Simulation summary

DFT (PBEsol) predicts that ordered In0.5Sc0.5N (No. 156) (in the InAlN2 lattice) (remark: without LO-TO splitting) has a maximum zone-center phonon frequency (no LO-TO splitting) of 685 cm^-1.

MACE-MPA-0 (machine-learned potential) predicts that GaInO7Zn4 (No. 194) (+2.4% biaxial strain parallel to (0001)) has an energy relative to the unstrained structure of 9.657 meV per atom and an average in-plane normal stress (+ tensile, − compressive) of 5.027 GPa.

DFT (PBE) gives ScLuF6 (P2/m) a GH of 33.98 GPa, a Young's modulus E in the Hill approximation of 90.82 GPa, a ν (Hill average) of 0.336, an aggregate compressional wave velocity VP of 5.162 km/s and an isotropic aggregate VS of 2.564 km/s.

WC gives ordered AlAs0.5Sb0.5 (No. 156) a volume per atom of 26.4 Å³ per atom.

PET-OMat-S (machine-learned potential) predicts that ordered Cd0.8Hg0.2Te (No. 160) has a lowest Γ-point phonon frequency excluding acoustic modes (imaginary reported as negative) of 18.17 cm^-1.

PBE0 gives CoLi7Mn4O12 (No. 5) (remark: not the ground state) a max. atomic spin moment ms of 3.696 Bohr magnetons.

MACE-MPA-0 (machine-learned potential) predicts that tetracobalt nitride (No. 221) has a volume per atom of 10.1 Å³ per atom.

DFT (PBE) predicts that a 2D slab of diphosphorus triselenide (in-plane uniaxial ε = +2%, ⊥ shortest lattice translation) has a CBM depth below vacuum of 3.62 eV.

PET-OMAD-S (machine-learned potential) gives TaSi2C3 (P3m1) (+3% uniaxial strain along [0001]) a volume per atom of 11.8 Å³ per atom.

MACE-MPA-0 (machine-learned potential) gives InSb2Tl (No. 123) a volume per atom of 30.2 Å³ per atom.

DFT (PBEsol) gives NiPtSi2 (No. 31) (+3% [010] uniaxial strain, lateral dimensions fixed) (remark: doubtful) an energy relative to the unstrained structure of 10.41 meV per atom.

DFT (PBE) gives In2Al2O3S3 (R3) (at 5 GPa) a volume per atom of 14.3 Å³ per atom.

r2SCAN meta-GGA gives a sheet of ZrSnS4 (+1% biaxial strain in its plane) a CBM depth below vacuum of 6.28 eV.

DFT (PBEsol) gives GeHfSiV (No. 25) (+3.6% (001) biaxial strain, out-of-plane dimension fixed) a DOS near EF (about ±0.2 eV) of 0.600 states/eV per atom, an energy relative to the unstrained structure of 39.84 meV per atom and an average in-plane normal stress (+ tensile, − compressive) of 10.58 GPa.

DFT (PBE) gives GaHg (No. 198) (uniaxial [001] strain of +2%) (remark: doubtful) an energy relative to the unstrained structure of -1.141 meV per atom.

r2SCAN meta-GGA gives ordered Sn0.375Si0.625 (No. 160) (+2% biaxial strain parallel to (0001)) (remark: doubtful) a DOS near EF (about ±0.2 eV) of 0.021 states/eV per atom.

DFT-LDA predicts that CoCuS2 (No. 187) (remark: doubtful: it includes the strain energy of another functional's geometry) has a heat of formation of -0.21 eV atom⁻¹.

DFT (PBE) predicts that HfO6V2 (No. 21) has a cell length a of 5.651 Å, a lattice constant b of 10.29 Å, a lattice parameter c of 6.410 Å, a D_calc of 3.354 g cm⁻³, an average nearest-neighbor distance of 1.800 Å and a minimum first-shell distance around O of 1.777 Å.

DFT (PBE) gives TiAl3-type Ga3Ta (+1% biaxial strain parallel to (001)) (remark: without LO-TO splitting) a maximum zone-center phonon frequency (no LO-TO splitting) of 202 cm^-1.

DFT (PBEsol) predicts that LuNi4Sn (No. 216) (-1% biaxial strain parallel to (001)) has a DOS near EF (about ±0.2 eV) of 0.834 states/eV per atom, an energy relative to the unstrained structure of 1.763 meV per atom and an average in-plane normal stress (+ tensile, − compressive) of -2.064 GPa.

PBE+D3(BJ) predicts that S4Te4VW3 (No. 156) has a volume per atom of 20.2 Å³ per atom.

HSE06 hybrid DFT predicts that ordered Mg0.25Cd0.5Zn0.25O (No. 156) has a computed minimum vertical band gap of 1.501 eV.

PET-OMat-S (machine-learned potential) gives a 2D slab of MoSe4Ta (in-plane uniaxial ε = -2%, ⊥ shortest lattice translation) an energy relative to the unstrained structure of 2.299 meV per atom and a σ2D (uniaxial, tensile positive) of -1.087 N/m.

r2SCAN+D3(BJ) predicts that tellurium(II) bromide (No. 136) (under 4 GPa) has a mh* (harmonic average over directions) of 0.324 m₀.

DFT (PBE) gives CoNiPt6 (No. 99) (remark: not the ground state) a total magnetic moment per atom of 0.00 μB per atom.

DFT-LDA predicts that GeO8Zr3 (No. 38) has a computed band gap of 2.65 eV.

PET-MAD-S 1.6 (machine-learned potential) gives wurtzite ZnTe (P63mc) a volume per atom of 28.5 Å³ per atom. In the lab, it shows a volume of 27.59 Å³/atom (diffraction).

r2SCAN meta-GGA gives double perovskite barium yttrium tantalate (No. 225) (uniaxial [110] strain of -1%) a computed band gap of 3.87 eV. Measurements on unstrained Ba2YTaO6 (Fm-3m) find a band gap of 4.6 eV (powder, diffuse reflectance).

DFT (PBE) gives Cr4MgO8 (No. 216) (FM state) a volume per atom of 11.1 Å³ per atom.

MACE-MPA-0 (machine-learned potential) gives Co2Ge6Ni (No. 164) (under 3 GPa) a volume per atom of 15.0 Å³ per atom.

r2SCAN meta-GGA gives O5TiW (No. 31) (+2.4% biaxial strain parallel to (001)) a longest O bond length in the first coordination shell of 2.027 Å and an εzz (z normal to the (001) plane) of -1.820 %.

rVV10 predicts that Bi2GeTe4 (No. 160) (+1.5% biaxial strain parallel to (0001)) has an εzz (z normal to the (0001) plane) of -1.612 %.